Simulation summary

When SrCuH4 (I4/mcm) is calculated with TASK, the calculated E_g is 0.00 eV.
When MnPd2Pb (Fm-3m) (+2.4% isotropic strain within the (001) plane) is calculated with AM05, the calculated E_g is 0.00 eV.
We ran LDA (VWN) on HfMo2PtS8 (C2/m) and found that its calculated E_g is 0.00 eV.
When RuCu4Al5 (P4/mmm) is calculated with optB88-vdW, the calculated E_g is 0.00 eV.
We ran DFT (LDA) on gamma′-gallium monoselenide and found that its calculated E_g is 0.64 eV. As measured, GaSe (phase not stated) has a band gap of 2.09 eV (298 K).
When L10-ordered IrMn (+2.25% uniaxial deformation along [001], cell otherwise fixed) is calculated with PBEsol+DMFT, the calculated E_g is 0.00 eV.
We ran LC-ωPBE on Pb3CdSnS5 (R3m) and found that its calculated E_g is 4.54 eV.
We ran hybrid DFT (HSE06) on W3Al2 (P4/mbm) (keeping the Ta3Al2 lattice) and found that its calculated E_g is 0.00 eV.
We ran HISS on Hf3TiSe5Te3 (P3m1) (at 8 GPa) and found that its calculated E_g is 0.00 eV.
We ran WC on SrPd2In (R-3m) and found that its calculated E_g is 0.00 eV.
We ran PBEsol+D3(BJ) on Ag2ZnGeS2Te2 (Fmm2) and found that its calculated E_g is 0.00 eV.
When LiNaAlGaS4 (I-4) is calculated with evGW@r2SCAN, the calculated E_g is 5.79 eV.
When MgTiPtPd (F-43m) is calculated with HSE12s, the calculated E_g is 0.00 eV.
When Be2SeS (Cmmm) is calculated with hybrid DFT (HSE06), the calculated E_g is 3.96 eV.
When PtCl2Br2 (P2/m) is calculated with optB88-vdW, the calculated E_g is 0.46 eV.
We ran hybrid DFT (HSE06) on Ni2Cu2Al (I4/mmm) (remark: doubtful: it relaxed to a cell whose proportions differ from the given one's by over 8%) and found that its calculated E_g is 0.00 eV.
When CsCl-type AlRu is calculated with DFT (r2SCAN), the calculated E_g is 0.00 eV. In the lab, AlRu (Pm-3m) shows a band gap of 0 eV (metallic, no gap).
We ran AM05 on Fe2Pd4CuPt (Cmmm) and found that its calculated E_g is 0.00 eV.
We ran hybrid DFT (HSE06) on La2Ni4ZnGe3 (P-4m2) and found that its calculated E_g is 0.00 eV.
We ran DFT (r2SCAN) on 1T-vanadium(IV) sulfide ([11-20], [0001] shear strain component = +3.38%) and found that its calculated E_g is 0.00 eV.
We ran DFT (r2SCAN) on Cu2ZnSiSe2Te2 (Fmm2) (+2% uniaxial deformation along [001], cell otherwise fixed) and found that its calculated E_g is 0.34 eV.
When 8H-carborundum (at 4 GPa) is calculated with HISS, the calculated E_g is 3.18 eV. In experiments on SiC (8H, P63mc) at ambient pressure, the band gap is 2.86 eV (indirect, exciton gap).
When cubic Laves phase TaCo2 is calculated with DFT (PBEsol), the calculated E_g is 0.00 eV.
We ran DFT (LDA) on Nb2Ga3Pd3 (C222) and found that its calculated E_g is 0.00 eV.